Computed values

hcp Al / PET-OMAD-S (machine-learned potential) / volume per atom: 16.3 Å3/atom [experiment: Al (Fm-3m): volume 16.60 Å³/atom (diffraction)]
PdNiSi (space group P-62m), +1.5% uniaxial strain along [0001] / GGA-PBEsol / volume per atom: 12.3 Å3/atom
In3GaSe4 (space group P3m1), -1% biaxial strain in the (0001) plane / PET-OMAD-S+D3(BJ) (machine-learned potential) / volume per atom: 25.9 Å3/atom
CSi7 (space group Pm), -1.5% uniaxial strain along [100] / GFN1-xTB (tight binding) / volume per atom: 18.8 Å3/atom
Sr2NBr (space group R-3m) / GGA-PBEsol / volume per atom: 23.9 Å3/atom [experiment: volume 24.37 Å³/atom (diffraction)]
cubic KCaCl3 / optB88-vdW / volume per atom: 30.5 Å3/atom
InAlO3 (space group R32) / SevenNet-l3i5 (machine-learned potential) / volume per atom: 10.9 Å3/atom
mawbyite (H2PbFe2As2O10), spins alternating (110) planes / GGA-PBE / volume per atom: 12.0 Å3/atom [experiment: H2PbFe2As2O10 (C2/m): volume 11.50 Å³/atom (diffraction)]